[rigid-ion Morse (force field)] CoNiO₂ (R3̄m, No. 166), +0.75% uniaxial strain parallel to [0001] (remark: doubtful: it relaxed to a cell whose proportions differ from the given one's by over 8%): cell volume per atom = 9 Å³/atom
[MACE-MPA-0 (machine-learned potential)] TaW₂Co₂ (I4/mmm, No. 139): cell volume per atom = 14 Å³/atom
[PET-MAD-S 1.6 (machine-learned potential)] ordered Ga₀.₅Al₀.₅N (P3m1, No. 156): cell volume per atom = 11 Å³/atom
[MACE-MPA-0 (machine-learned potential)] alpha-cristobalite silica (P4₁2₁2, No. 92): cell volume per atom = 16 Å³/atom; vs experimental value: volume 14.36 Å³/atom (301 K, diffraction)
[r2SCAN+D4] sulfur (P3₂21, No. 154), biaxially strained by +0.75% in the (0001) plane: cell volume per atom = 24 Å³/atom; vs experimental value: unstrained S (Fddd): volume 25.76 Å³/atom (298 K, diffraction)
[DFT (PBE)] Sr2TiNbO6 (P4/mmm), +1.5% biaxial strain in the (001) plane: cell volume per atom = 13 Å³/atom
[PET-OMat-S (machine-learned potential)] Y2RuFeSi2 (P-4m2): cell volume per atom = 19 Å³/atom
[SevenNet-0 (machine-learned potential)] NbTi₃O₈ (R3̄m, No. 166), 2.5 GPa: cell volume per atom = 10 Å³/atom
[SevenNet-l3i5 (machine-learned potential)] IrAg₂NiAl₄ (Pmm2, No. 25): cell volume per atom = 16 Å³/atom
[DFT-LDA] RhCu₂Al₆ (I4/mmm, No. 139), 3 GPa: cell volume per atom = 15 Å³/atom
[MACE-MPA-0 (machine-learned potential)] ordered PbHf₀.₅Ti₀.₅O₃ (P4mm, No. 99), biaxially strained by -1.6% in the (110) plane: cell volume per atom = 14 Å³/atom
[DFT (PBE)] Pb3STe2 (I4/mmm), -1.6% biaxial strain in the (001) plane: cell volume per atom = 32 Å³/atom
[DFT (PBEsol)] AsTe (Fm3̄m, No. 225), biaxially strained by -1% in the (001) plane: cell volume per atom = 25 Å³/atom
[SevenNet-0 (machine-learned potential)] Co2B (I4/mcm): cell volume per atom = 9 Å³/atom; vs experimental value: volume 8.85 Å³/atom (diffraction)
[DFT (PBEsol)] CoNi₂Cu₃Sn₂ (Pm, No. 6): cell volume per atom = 13 Å³/atom
[DFT (PBE)] Zn₃P₂O₈ (C2/c, No. 15): cell volume per atom = 14 Å³/atom; vs experimental value: volume 12.80 Å³/atom (diffraction)